pyrite-type osmium diselenide was studied in PBEsol, where its lattice constant a equals 5.931 Å, its density equals 11.08 g/cm³, its mean distance to the nearest neighbour equals 2.463 Å and its shortest distance between two atoms equals 2.463 Å. As measured, it has a = 5.945 Å (pyrite type). A bismuth-on-germanium substitution (BiGe) (next to 5 Ge and 5 W) in WGeSi (space group Amm2) (on 1 of 8 sublattice sites) was studied in PBEsol, where its lattice constant a equals 3.279 Å, its lattice constant b equals 6.587 Å, its lattice constant c equals 16.25 Å, its mean distance from the doped site to its 10 nearest neighbours equals 2.809 Å and its change in volume per atom equals 3.447 %. monoclinic sodium hydroxide was studied in PBEsol, where its lattice constant a equals 3.405 Å, its lattice constant b equals 3.371 Å and its lattice constant c equals 5.681 Å. Within PBE, a rhodium-on-ruthenium substitution (RhRu) in C54 RuAl$_{2}$ (on 1 of 8 sublattice sites) is found to have a lattice constant a of 4.741 Å, a lattice constant b of 8.060 Å, a lattice constant c of 8.853 Å, a mean distance from the doped site to its 10 nearest neighbours of 2.676 Å and a change in volume per atom of 0.352 %. A tantalum-on-tungsten substitution (TaW) (next to 6 Te) in WSeTe (space group P-6m2) (12.5% Ta doping) was studied in rev-vdW-DF2, where its lattice constant a equals 3.427 Å, its lattice constant c equals 13.67 Å, its mean distance from the doped site to its 6 nearest neighbours equals 2.777 Å and its change in volume per atom equals 1.096 %. Within r²SCAN+D3(BJ), ZnSn$_{3}$O$_{4}$ (space group I4mm) is found to have a lattice constant a of 5.367 Å and a lattice constant c of 9.287 Å. Within PBE, TaMo4 (space group Fmmm) is found to have a lattice constant a of 3.191 Å, a lattice constant b of 4.544 Å, a lattice constant c of 22.40 Å, a density of 11.55 g/cm³, a mean distance to the nearest neighbour of 2.730 Å and a shortest distance between two atoms of 2.718 Å. ordered AlAs$_{0.5}$Sb$_{0.5}$ (space group R3m) was studied in PBEsol, where its lattice constant a equals 4.190 Å and its lattice constant c equals 20.57 Å. Within r²SCAN+D3(BJ), a chlorine-on-sulfur substitution (ClS) (site 2 of 4) in WSSe (space group P3m1) (on 1 of 12 sublattice sites) is found to have a lattice constant a of 3.236 Å, a lattice constant c of 25.51 Å, a mean distance from the doped site to its 3 nearest neighbours of 2.562 Å and a change in volume per atom of 0.379 %. Within PBEsol, Hf2CN (space group P4/mmm) is found to have a lattice constant a of 3.221 Å, a lattice constant c of 4.552 Å, a density of 13.47 g/cm³, a mean distance to the nearest neighbour of 2.276 Å and a shortest distance between two atoms of 2.276 Å. ordered Ge$_{0.3}$Si$_{0.7}$ (space group P1) was studied in PBEsol, where its lattice constant a equals 3.896 Å, its lattice constant b equals 3.899 Å and its lattice constant c equals 16.05 Å. A manganese-on-cobalt substitution ($\mathrm{Mn_{Co}}$) in A15 V$_{3}$Co (on 1 of 8 sublattice sites) was studied in PBE, where its lattice constant a equals 4.650 Å, its mean distance from the doped site to its 12 nearest neighbours equals 2.590 Å and its change in volume per atom equals 0.144 %. A tin-on-arsenic substitution (SnAs) (site 5 of 5) in Ga$_{3}$Al$_{3}$PAs$_{5}$ (space group P3m1) (6.67% Sn doping) was studied in PBE, where its lattice constant a equals 4.030 Å, its lattice constant c equals 20.06 Å, its mean distance from the doped site to its 4 nearest neighbours equals 2.624 Å and its change in volume per atom equals 1.512 %. Within rVV10, an arsenic-on-tellurium substitution (AsTe) (site 6 of 6) in ordered MoSe$_{0.5}$Te$_{1.5}$ (space group P3m1) (on 1 of 18 sublattice sites) is found to have a lattice constant a of 3.536 Å, a lattice constant c of 27.52 Å, a mean distance from the doped site to its 3 nearest neighbours of 2.560 Å and a change in volume per atom of -1.394 %. naquite (iron monosilicide) was studied in PBEsol, where its lattice constant a equals 4.403 Å, its density equals 6.532 g/cm³, its mean distance to the nearest neighbour equals 2.257 Å and its shortest distance between two atoms equals 2.257 Å. Experimentally, FeSi (P213) has a = 4.483 Å and a density of 6.1 g/cm³. A15 Nb$_{3}$Pb was studied in PBE, where its lattice constant a equals 5.367 Å. Experimentally, it has a = 5.27 Å (Cr3Si type).